Simulation summary

DD-RSH-CAM with spin-orbit coupling gives CsClF (I4/mmm) a calculated bandgap of 7.4 eV.

r²SCAN predicts that Zn₄TeS₃ (P-43m) has an average volume per atom of 22 Å³ per atom.

r²SCAN gives TiNb2Ge (P42/mmc) an average volume per atom of 17 Å³ per atom.

a fit to the RPA's screening (on r2SCAN's bands) gives Na₄I₃Br (Pm-3m) a screening parameter μ of 1.14 Å⁻¹.

HSE06 gives lead aluminum oxide (Pb₄Al₂O₇) (P-3m1) a calculated Eg (direct) of 3.57 eV, a D_calc of 7.96 g/cm3 and an energy relative to competing phases of 74 meV/atom.

r2SCAN+rVV10 predicts that tantalum niobium telluride (Ta₃Nb₃Te₈) (P-6) has a calculated bandgap of 0.0 eV.

r2SCAN+rVV10 gives Te (I4/mmm) an average volume per atom of 31 Å³ per atom. Experimentally, Te (P3121) has a volume of 34.00 Å³/atom (diffraction).

PBEsol gives LiAlSi (P4/nmm) an average volume per atom of 17 Å³ per atom. In experiments on LiAlSi (F-43m), the volume is 17.38 Å³/atom (diffraction).

r2SCAN+rVV10 gives BaSi3 (P63/mmc) a net spin moment of 0.0 Bohr magnetons per atom.

optB86b-vdW gives ilmenite-type TiSnO₃ an enthalpy of formation of -2.5 eV per atom.

r2SCAN with independent particles and HSE06's gap, at 589 nm gives CsMoAsO₆ (P4₃) a birefringence at 589 nm (if below the direct band gap) of 0.038 and a real part of the refractive index at 589 nm (provided the direct gap exceeds the photon energy) of 2.35.

PBEsol predicts that sodium lithium terbium chloride (Na₂LiTbCl₆) (R3) has an enthalpy of formation of -2.0 eV per atom.

r2SCAN, from the optical spectrum gives Li₂In₃ intermetallic (R-3m) a ħω_p (Drude) of 5.32 eV.

PBEsol gives TlBaLaF6 (I4mm) a net spin moment of 0.0 Bohr magnetons per atom.

r2SCAN, for the best-conducting or the mean polarisation gives Hf₂BSe MAX phase (wavelength: 633, thickness: 10) a lowest plasmon energy ħω_p (highest-conductivity or averaged polarization) of 20.48 eV.

r²SCAN gives aluminum zirconium nitride (Al₅Zr₁₉N₂₄) (P3m1) a net spin moment of 0.0 Bohr magnetons per atom.

r2SCAN+rVV10 gives scandium copper antimonide (ScCuSb₂) (P4/nmm) an average volume per atom of 21 Å³ per atom.

r²SCAN predicts that nickel indium selenide (Ni₃In₂Se₂) (R-3m) has a net spin moment of 0.0 Bohr magnetons per atom.

DD-r2SCANH with spin-orbit coupling gives NaTl2GaF6 (Fm-3m) a DD-r2SCANH minimum direct gap minus fundamental gap of 0.00 eV.

r²SCAN predicts that Li2B2Se5 (C2/c) has a D_calc of 4.27 g/cm3, an energy relative to competing phases of -8 meV/atom and a cohesive energy of 3.74 eV per atom.

r²SCAN gives CaHfO3 (Cmcm) a D_calc of 7.12 g/cm3, an energy relative to competing phases of 65 meV/atom and a cohesive energy of 6.98 eV per atom.

r²SCAN predicts that CaCo2Si2 (I4/mmm) has an e-ph-limited resistivity at 300 K, minimised over current direction of 8.44 micro-ohm cm, a ρ_max/ρ_min over crystal directions of 1.68, a phonon-limited resistivity at 77 K from the Ziman formula (r2SCAN) of 1.06 micro-ohm cm, a temperature coefficient of the phonon-limited resistivity at 300 K in r2SCAN of 0.41 % per K, a r2SCAN Drude scattering time τ at 300 K of 24.9 fs and a ħω_p (r²SCAN) of 4.12 eV.

r²SCAN gives sodium titanium niobium oxide (Na₅TiNb₃O₁₂) (P3) (remark: with a line 86% as strong at 133 cm⁻¹) a phonon frequency ω of the strongest Raman-active mode with 120 < ω < 400 cm⁻¹ of 195 cm-1.

r²SCAN predicts that Pa₃Ir intermetallic (Pnma) has a calculated bandgap of 0.0 eV.